DFT (PBEsol) gives Pt3PdGe4 (Pm) an average DOS within approximately ±0.4 eV of the Fermi level of 0.273 states/eV per atom.
RPBE+D3 gives a 2D sheet of Bi2Te3 (two layers, parallel, Te over a deeper Te) an interlayer binding energy of the bilayer of 0.288 J m⁻².
PET-OMat-S (machine-learned potential) predicts that Ti4Al2BiSb (Pmmm) (1 + 1 superlattice) has a formation enthalpy of -0.18 eV per atom.
r2SCAN+rVV10 predicts that a sheet of BiSbSe2Te (remark: doubtful: it includes the strain energy of another functional's geometry) has a formation enthalpy of -0.21 eV per atom.
PET-OMAD-S+D3(BJ) (machine-learned potential) predicts that LiGaSeS (P2/m) (1 + 1 superlattice) has a formation enthalpy of -0.92 eV per atom.
MACE-MPA-0 (machine-learned potential) gives ordered Si0.5Sn0.25Ge0.25 (Pmm2) (2 + 2 superlattice) a mean atomic volume of 24.7 Å³ per atom.
PBE+D2 gives a 2D sheet of MoSe2 (remark: doubtful: it includes the strain energy of another functional's geometry) a formation enthalpy of -0.58 eV per atom.
HSE06@PBE gives a 2D sheet of GaS a computed minimum direct energy gap of 3.695 eV.
DFT-LDA predicts that RhPt (P4/mmm) (1 + 1 superlattice) has a mean atomic volume of 14.0 Å³ per atom.
In the lab, InAs (P63mc) shows a = 4.274 Å (wurtzite). In the lab, InAs (F-43m) shows a density of 5.66 g/cm³ (300 K). DFT (PBE) gives wurtzite InAs a crystallographic density Dx of 5.314 g/cm^3, a mean nearest-neighbour distance of 2.678 Å, a cell parameter a of 4.368 Å, a unit-cell edge length c of 7.176 Å and a mean bond length at the As site for 4-fold coordination of 2.680 Å.
DFT-LDA predicts that Ti2Pt2GeSi (P-4m2) (remark: doubtful) has an electron effective mass m* of 0.52 mₑ.
DFT (PBEsol) predicts that Ni4SbPAs2 (Pmm2) (1 + 1 superlattice) has a computed bandgap of 0.00 eV.
DFT (PBE) predicts that YScIn2N4 (Cm) has a mean atomic volume of 13.1 Å³ per atom.
PBE+D3(BJ) gives ZnCdSeTe (P-4m2) (4 + 4 superlattice) (remark: doubtful: the cell isn't fully relaxed) a mean atomic volume of 28.6 Å³ per atom.
r2SCAN meta-GGA gives FeCoPtNi (R3m) an average DOS within approximately ±0.4 eV of the Fermi level of 1.038 states/eV per atom, a spin polarization near the Fermi level of -71.03 % and a maximum local spin moment of 3.079 μB.
MACE-MPA-0 (machine-learned potential) predicts that MgFeS2O8 (C2/m) (1 + 1 superlattice) has a bulk modulus K of 64 GPa.
PET-MAD-S 1.6+D3(BJ) (machine-learned potential) gives Mg2ZnCdTe4 (P-4m2) (2 + 2 superlattice) a formation enthalpy of -0.80 eV per atom.
rSCAN predicts that a 2D sheet of GeSb2Se4 (two layers, parallel, Se over Ge) (remark: doubtful) has a work function of 5.83 eV.
HSE06 hybrid DFT gives MgPb2ZnTe4 (Cm) a computed bandgap of 1.70 eV.
When WMoS4 (alloy, P63/mmc) is measured, the band gap is 1.4 eV (photoluminescence at ambient conditions). B3LYP predicts that WMoS4 (P-6m2) has a computed bandgap of 1.77 eV.
PET-OMat-S (machine-learned potential) predicts that Na6BiP (P-6m2) (1 + 1 superlattice) has a mean atomic volume of 27.8 Å³ per atom.
r2SCAN meta-GGA predicts that Sn2Pb2S2SeTe (Pm) (2 + 2 superlattice) (remark: doubtful: it includes the strain energy of another functional's geometry) has a formation enthalpy of -0.45 eV per atom.
revPBE gives In4AlGaSb6 (P3m1) (1 + 1 superlattice) a computed bandgap of 0.00 eV.
DFT-LDA predicts that IrCo2Pt (C2/m) has an average DOS within approximately ±0.4 eV of the Fermi level of 1.387 states/eV per atom, a spin polarization near the Fermi level of -20.09 % and a maximum local spin moment of 1.581 μB.